DFT results

Calculations on Be1 Te3 Zn2 (P3m1) with PBEsol+D3 yield a theoretical band gap of 1.68 eV.

With DD-PBE0+SOC, we obtain for Hg1 S2 Se2 Zn3 (Pm) (+3% [100] uniaxial strain, lateral dimensions fixed) a theoretical band gap of 1.57 eV.

Calculations on Ge1 P2 Sr1 (I-42d) with HSE06 yield a theoretical band gap of 1.35 eV.

Calculations on F5 Hf1 In1 (Imm2) with HSE06 yield a theoretical band gap of 4.66 eV.

With PBEsol0, we obtain for Ag2GaScS4 (I-4) (on the lattice of Ag2GaAlS4) a theoretical band gap of 3.65 eV.

Calculations on zircon-type scandium vanadate (I4_1/amd) with HSE06 yield a theoretical band gap of 4.16 eV. Experiment gives ScVO4 (I41/amd) an optical gap of 3.49 eV (77 K, lowest band of the luminescence excitation spectrum).

Calculations on C3 Nb2 Ta2 (R3m) with r²SCAN+rVV10 yield a theoretical band gap of 0.00 eV.

With HSE12s+SOC, we obtain for Co2SnGe2 (P-3m1) a theoretical band gap of 0.00 eV.

Calculations on Al4 S7 Sr1 (C2/c) with r2SCAN yield a theoretical band gap of 3.38 eV.

With HSE03, we obtain for ordered W0.25Mo0.75 (Immm) a theoretical band gap of 0.00 eV.

With HSE06, we obtain for Cu1 P1 Y1 (P-62m) a theoretical band gap of 0.00 eV.

With mBJ, we obtain for Ba2 La1 O6 Ta1 (R-3) (under uniaxial strain of +1.6% in the [1-100] direction) (remark: doubtful: the cells may differ in a second way, such as a distortion that only some of them made, so their differences needn't come from the stated change) a theoretical band gap of 4.83 eV.

Calculations on Ca1 Ga1 Si1 Y1 (Amm2) with HSE06 yield a theoretical band gap of 0.00 eV.

With GW (G0W0@HSE06), we obtain for Be1 C1 N2 (I-4m2) (at a pressure of 2.5 GPa) a theoretical band gap of 6.61 eV.

With r2SCAN, we obtain for A15 Ti3Ir (Pm-3n) a theoretical band gap of 0.00 eV. In the lab, it shows a band gap of 0 eV (A15, a metal, no gap).

Calculations on Mg2 S1 Se3 Zn2 (R3m) with PBEsol yield a theoretical band gap of 1.54 eV.

With HISS+SOC, we obtain for PdSe2Br2Cl4 (P-1) (at 4 GPa) a theoretical band gap of 2.80 eV.

Calculations on SrCuAs (P63/mmc) with HSE06 yield a theoretical band gap of 0.68 eV.

With HSE06, we obtain for ordered Ge0.5Si0.5O2 (I4_1md) a theoretical band gap of 5.29 eV.

With GW (G0W0@PBEsol), we obtain for orthorhombic lanthanum tantalate a theoretical band gap of 5.07 eV.

With PBEsol+D3(BJ), we obtain for InS (Pnnm) (-0.8% biaxial strain in the (001) plane) (remark: doubtful: the result may owe much to the strain of another method's geometry) a theoretical band gap of 1.37 eV. In the lab, unstrained InS (orthorhombic, Pnnm) shows a band gap of 2.07 eV (4.2 K).

Calculations on Na1 P1 Se2 (R3m) with HSE06 yield a theoretical band gap of 0.76 eV.

Calculations on MnS2 (R-3m) (+3.6% biaxial strain in the (0001) plane, other dimensions held) with HSE06 yield a theoretical band gap of 0.32 eV. In experiments on unstrained MnS2 (Pa-3), the band gap is 2.0 eV (approximate value quoted from Zhou et al.).

With HSE06, we obtain for magnesium boron nitride (P4/mmm) a theoretical band gap of 1.36 eV.

Calculations on Cu2 Hg1 Se3 Sn1 Te1 (Cm) with HISS yield a theoretical band gap of 0.60 eV.

Calculations on L11 PtAg (R-3m) with TASK yield a theoretical band gap of 0.00 eV.

Calculations on Cd1 Se1 Te1 Zn1 (I2_12_12_1) with r²SCANh yield a theoretical band gap of 1.67 eV.

Calculations on Ag2 S3 Ti1 (Cc) with r²SCAN0 yield a theoretical band gap of 2.95 eV.

With HSE06, we obtain for Ga1 N1 Zr2 (P6_3/mmc) (fixed Ti2GaN cell) a theoretical band gap of 0.00 eV.

Calculations on La1 O2 Sc1 (R-3m) (at a pressure of 12 GPa) with r2SCAN yield a theoretical band gap of 0.00 eV.

With optB88-vdW, we obtain for titanium aluminide (Pmma) a theoretical band gap of 0.00 eV. As measured, TiAl (P4/mmm) has a band gap of 0 eV (metallic, no gap).

With DD-r²SCANH, we obtain for H1 I2 K1 (I4/mcm) (+1.5% isotropic strain within the (001) plane) a theoretical band gap of 6.01 eV.